Fe3Ir5 (Cmmm, no. 65); phonons alone in PBEsol, with the spins held in order, at 300 K; electron MFP for e-ph scattering ℓe-ph(300 K): 2.3 nm; resistivity due to electron-phonon scattering at room temperature: 46.46 μΩ·cm
Ni7Be (Fm-3m, no. 225); r2SCAN; mass density: 8.56 g/cm³; energy above the lowest-energy combination of other phases: 44 meV/atom; cohesive energy (E_coh): 4.62 eV per atom; Fermi-level density of states: 0.97 per eV per atom
LiCd2InTe4(0 0 1) (I-42m, no. 121); r2SCAN+rVV10; surface energy per unit area: 0.5 J m-2
MgBe2Te3 (Cmc21, no. 36), temperature: 900, carriers: electrons, doping: 19; phonons at Γ and the response to a field (r2SCAN+rVV10); εs (AMSET input): 8.2; effective polar optical phonon energy: 44 meV
Mg3TeSe2 (Cmc21, no. 36), temperature: 300; r2SCAN+rVV10; c-axis phonon thermal conductivity κph at room temperature (Boltzmann transport equation, r²SCAN meta-GGA): 10.34 W/m·K
Y4ZrN5 (C2/m, no. 12), spin-orbit: if heavy; phonons alone in r2SCAN, at 300 K; resistivity due to electron-phonon scattering at room temperature: 19.99 μΩ·cm; electronic mean free path ℓ at room temperature from r²SCAN, with any spin–orbit coupling correction included: 12.7 nm
Zn3BeS4 (I-42m, no. 121); Boltzmann equation in the hybrid HSE06; κC/(κP + κC) at room temperature (phonon BTE, HSE06): 0.50 %; max-to-min anisotropy ratio of the phonon thermal conductivity at room temperature from HSE06 BTE calculations: 1.08; lattice contribution to the thermal conductivity at room temperature, minimized over direction (Boltzmann equation, HSE06 hybrid functional): 18.35 W/m·K; avg. phonon linewidth/frequency (300 K, BTE, HSE06): 0.75 %; κl,avg (HSE06, T = 300 K): 18.81 W/m·K
Mg2OS (Pmmn, no. 59); Kwant, on bands from HSE06 with spin-orbit coupling (remark: or more); tunneling resistance-area product (RA) at zero bias: 5 log₁₀ of Ω cm²
Zn2Si2As3P (C2), (30-1) surface; r2SCAN+rVV10; surface energy per unit area: 1.0 J m-2
delafossite CuRhO2 (R-3m); HSE06; theoretical minimum vertical gap between the valence and conduction bands: 3.01 eV; theoretical band gap with SOC: 2.27 eV [observed: optical gap = 1.9 eV (roughly, at an unstated temperature, by diffuse reflectance, on a powder)]
Mn5Ni8Sn3 (Pm-3m, no. 221); r2SCAN; formation energy from the elements: -0.2 eV per atom
Ge5Te6 (C2/m, no. 12); r2SCAN; total magnetic moment per atom: 0.0 μ_B/atom